First-principles data

We ran PET-MAD-S 1.6 (machine-learned potential) on tetragonal CsSn4Bi3 intermetallic (P4/mmm) (remark: doubtful: it relaxed to a cell whose proportions differ from the given one's by over 8%; without LO-TO splitting) and found that its maximum zone-center phonon frequency (no LO-TO splitting) is 145 cm^-1.
When cubic Pt3Al intermetallic (Pm-3m) (-0.8% biaxial strain in the (110) plane) is calculated with MEAM (force field) (remark: without LO-TO splitting), the maximum zone-center phonon frequency (no LO-TO splitting) is 372 cm^-1.
When tetragonal LuCo2Ge2 (lutetium cobalt germanide) (I4/mmm) (-1.5% uniaxial strain along [001]) is calculated with HSE06 (remark: without LO-TO splitting), the maximum zone-center phonon frequency (no LO-TO splitting) is 327 cm^-1.
When TiRuNiAl (F-43m) is calculated with r2SCAN (remark: without LO-TO splitting), the maximum zone-center phonon frequency (no LO-TO splitting) is 328 cm^-1.
We ran PBEsol on rhombohedral KYSe2 (potassium yttrium selenide) (R-3m) (remark: without LO-TO splitting) and found that its maximum zone-center phonon frequency (no LO-TO splitting) is 211 cm^-1.
When cubic NbCd3 intermetallic (Pm-3m) is calculated with PET-OMat-S (machine-learned potential) (remark: without LO-TO splitting), the maximum zone-center phonon frequency (no LO-TO splitting) is 168 cm^-1.
We ran PBEsol on tetragonal AgGaTe2 (silver gallium telluride) (I-42d) (remark: without LO-TO splitting) and found that its maximum zone-center phonon frequency (no LO-TO splitting) is 204 cm^-1.
We ran PET-OMat-S (machine-learned potential) on tetragonal CdPt5As (cadmium platinum arsenide) (P4/mmm) (remark: without LO-TO splitting) and found that its maximum zone-center phonon frequency (no LO-TO splitting) is 220 cm^-1.
We ran PET-OMAD-S (machine-learned potential) on Os4Si3Ge (R3) (remark: without LO-TO splitting) and found that its maximum zone-center phonon frequency (no LO-TO splitting) is 461 cm^-1.
When monoclinic GeS2 (P21/c) (on the lattice of SiS2) is calculated with r2SCAN+D3(BJ) (remark: without LO-TO splitting), the maximum zone-center phonon frequency (no LO-TO splitting) is 441 cm^-1.
When SrCaSeTe (R3m) is calculated with PBEsol (remark: without LO-TO splitting), the maximum zone-center phonon frequency (no LO-TO splitting) is 208 cm^-1.
When MgYIr2Ga2 (P-3m1) (-1% biaxial strain in the (0001) plane) is calculated with r2SCAN (remark: without LO-TO splitting), the maximum zone-center phonon frequency (no LO-TO splitting) is 317 cm^-1.
When rock-salt AgCl (Fm-3m) (+1.6% uniaxial strain along [111], other dimensions held) is calculated with r2SCAN (remark: without LO-TO splitting), the maximum zone-center phonon frequency (no LO-TO splitting) is 111 cm^-1. Experimentally, unstrained AgCl (Fm-3m) has a highest zone-centre phonon of 105 cm⁻¹ (290 K, far-infrared reflection).
We ran PBEsol on orthorhombic W2Ru3Cu3 intermetallic (Amm2) (remark: without LO-TO splitting) and found that its maximum zone-center phonon frequency (no LO-TO splitting) is 272 cm^-1.
When MgY2Zn (Fm-3m) is calculated with HSE06 (remark: without LO-TO splitting), the maximum zone-center phonon frequency (no LO-TO splitting) is 232 cm^-1.
When Mg3ZnSe2Te2 (R3m) is calculated with PET-OMat-S (machine-learned potential) (remark: without LO-TO splitting), the maximum zone-center phonon frequency (no LO-TO splitting) is 302 cm^-1.
When tetragonal MgLaSn2 intermetallic (P4/mmm) is calculated with PBEsol (remark: without LO-TO splitting), the maximum zone-center phonon frequency (no LO-TO splitting) is 194 cm^-1.
When cubic Be3ZnTe4 (beryllium zinc telluride) (P-43m) is calculated with r2SCAN (remark: without LO-TO splitting), the maximum zone-center phonon frequency (no LO-TO splitting) is 493 cm^-1.
When tetragonal TiZrSn2Sb2 (titanium zirconium tin antimonide) (P4mm) is calculated with PBEsol (remark: without LO-TO splitting), the maximum zone-center phonon frequency (no LO-TO splitting) is 235 cm^-1.
When BaSr2Zr3O9 (P4/mmm) is calculated with MACE-MPA-0+D3(BJ) (machine-learned potential) (remark: without LO-TO splitting), the maximum zone-center phonon frequency (no LO-TO splitting) is 812 cm^-1.
When orthorhombic CdHg3SeTe3 (Pmm2) (on the lattice of Hg3ZnSeTe3) is calculated with SOGGA (remark: without LO-TO splitting), the maximum zone-center phonon frequency (no LO-TO splitting) is 178 cm^-1.
We ran rev-vdW-DF2 on rhombohedral SSeW (R3m) (+1.5% biaxial strain in the (0001) plane) (remark: without LO-TO splitting) and found that its maximum zone-center phonon frequency (no LO-TO splitting) is 403 cm^-1. Experiment gives SSeW (P3m1) a highest zone-centre phonon of 422 cm⁻¹ (film, 1 layer, 10 K, Raman).
We ran HSEsol on tetragonal WPt3Zn2 intermetallic (P4/mmm) (remark: without LO-TO splitting) and found that its maximum zone-center phonon frequency (no LO-TO splitting) is 215 cm^-1.
When tetragonal Al2Bi3In2P (P-4m2) is calculated with r2SCAN (remark: without LO-TO splitting), the maximum zone-center phonon frequency (no LO-TO splitting) is 311 cm^-1.